{"compound": "ordered Ba3Si0.5Ge0.5I2", "space_group": "Fdd2", "method": "DFT (PBE)", "shear modulus (Hill average) [GPa]": 10.35, "Young's modulus (Hill average) [GPa]": 26.04}
{"compound": "rhombohedral bismuth ferrite", "space_group": "R3c", "system": "neutral oxygen-site vacancy, supercell size: 40 atoms", "method": "r2SCAN meta-GGA", "mean outward shift of the defect site's first shell of neighbours [Å]": -0.025, "largest shift of a host atom [Å]": 0.322}
{"compound": "Co1 Cu1", "space_group": "P-6m2", "system": "(11-20) face, 7.4 Å thick film", "method": "DFT (PBEsol)", "surface energy [J/m²]": 2.3}
{"compound": "BaCaSb4", "space_group": "Pm", "system": "neutral Sb vacancy (site 3 of 4), 24-atom cell, from the pure elements", "method": "revPBE+D3(BJ)", "remark": "doubtful: it includes the strain energy of another functional's geometry", "formation energy [eV]": 1.1}
{"compound": "Al6 Mo1 Ti1", "space_group": "C2/m", "system": "neutral oxygen interstitial defect, 24-atom simulation cell, with respect to the elemental phases", "method": "r2SCAN meta-GGA", "formation energy [eV]": -2.0}
{"compound": "Al6 As2 P3 Sb1", "space_group": "C2", "system": "(100) face, 12.0 Å thick film", "method": "DFT (PBEsol)", "ionization energy [eV]": 5.3}
{"compound": "Al1 Au1 Ga1", "space_group": "P4mm", "system": "(110) face, 10.8 Å thick film", "method": "DFT (PBEsol)", "work function [eV]": 4.6}
{"compound": "ordered In0.2Ga0.4Al0.4As", "space_group": "R3m", "method": "PET-MAD-S 1.6 (machine-learned potential)", "bulk modulus [GPa]": 63}
{"compound": "CdI2-type iridium ditelluride", "method": "DFT-LDA", "volume [Å³ per atom]": 23, "observed": "IrTe2 (C2): volume = 23.77 Å³/atom (100 K, diffraction)"}
{"compound": "C1 Ge3 Si2", "space_group": "Cm", "system": "(010) face, 7.2 Å thick film", "method": "r2SCAN meta-GGA", "remark": "doubtful: it includes the strain energy of another functional's geometry", "surface energy [J/m²]": 1.1}
{"compound": "ordered Ta0.5Nb0.5N", "space_group": "P-6m2", "system": "(11-20) face, 4.4 Å thick film", "method": "MACE-MPA-0 (machine-learned potential)", "surface energy [J/m²]": 2.2}
{"compound": "sinoite (disilicon dinitride oxide)", "system": "(110) face, 9.4 Å thick film", "method": "HSE06@PBE", "computed smallest direct gap [eV]": 5.386}